{"compound": "calcium metavanadate (CaV2O6)", "space_group": "C2/m, monoclinic", "system": "+0.5% uniaxial strain along [001]", "method": "rev-vdW-DF2", "volume [Å³ per atom]": 13.9}
{"compound": "SrYGa", "space_group": "P4/nmm", "method": "AM05", "density of states within about 0.2 eV of the Fermi level [states/eV per atom]": 0.631}
{"compound": "Zn2La3", "space_group": "Immm, orthorhombic", "method": "HSE06", "energy of formation [eV per atom]": -0.21}
{"compound": "SnAu2Sc", "space_group": "I4/mmm, tetragonal", "method": "PET-OMAD-S (machine-learned potential)", "remark": "doubtful; without LO-TO splitting", "top optical phonon [cm⁻¹]": 167}
{"compound": "VKCl6", "space_group": "R-3, rhombohedral", "method": "PBEsol", "remark": "without LO-TO splitting", "top optical phonon [cm⁻¹]": 344}
{"compound": "perovskite potassium zinc fluoride", "system": "at 15 GPa", "method": "LDA", "volume [Å³ per atom]": 11.1, "expt.": "KZnF3 (Pm-3m) at ambient pressure: volume 13.29 Å³/atom (diffraction)"}
{"compound": "Zn2PdTi", "space_group": "F-43m, cubic", "method": "vdW-DF", "remark": "without LO-TO splitting", "top optical phonon [cm⁻¹]": 232}
{"compound": "YInS2", "space_group": "R3m", "method": "PBEsol", "remark": "without LO-TO splitting", "top optical phonon [cm⁻¹]": 265}
{"compound": "CuRhMo2", "space_group": "Pmmm, orthorhombic", "method": "PBEsol", "Poisson's ratio (Hill average)": 0.315, "longitudinal speed of sound in a polycrystal [km/s]": 6.161, "transverse speed of sound in a polycrystal [km/s]": 3.199, "elastic Debye temperature [K]": 444.4}
{"compound": "Sn2GeSi9", "space_group": "P3m1, trigonal", "method": "AM05", "density of states within about 0.4 eV of the Fermi level [states/eV per atom]": 0.131}
{"compound": "SnCSi", "space_group": "Imm2", "system": "-1.2% biaxial strain in the (001) plane", "method": "PBEsol", "lowest optical phonon at the zone centre (negative if imaginary) [cm⁻¹]": 84.14}
{"compound": "TaPtAl", "space_group": "F-43m", "system": "-3.6% uniaxial strain along [110]", "method": "r2SCAN", "density [g/cm³]": 12.35, "mean distance to the nearest neighbour [Å]": 2.583, "shortest distance from Ta to its first shell of neighbours [Å]": 2.586, "longest distance from Ta to its first shell of neighbours [Å]": 2.620, "mean transverse strain [%]": 1.151}
{"compound": "indium(I) bromide (InBr)", "space_group": "Fm-3m, cubic", "method": "vdW-DF3-opt1", "remark": "without LO-TO splitting", "top optical phonon [cm⁻¹]": 61}
{"compound": "epsilon-bismuth oxide", "system": "+1.5% biaxial strain in the (100) plane", "method": "PBEsol", "energy relative to the unstrained cell [meV/atom]": 2.180, "mean in-plane stress, positive in tension [GPa]": 1.299}
{"compound": "Pt2NbSe4Te2", "space_group": "C2/m, monoclinic", "method": "optPBE-vdW", "energy of formation [eV per atom]": -0.32}
{"compound": "ordered In0.5Ga0.5P0.5Sb0.5", "space_group": "Pmm2, orthorhombic", "method": "PET-OMAD-S (machine-learned potential)", "remark": "without LO-TO splitting", "top optical phonon [cm⁻¹]": 309}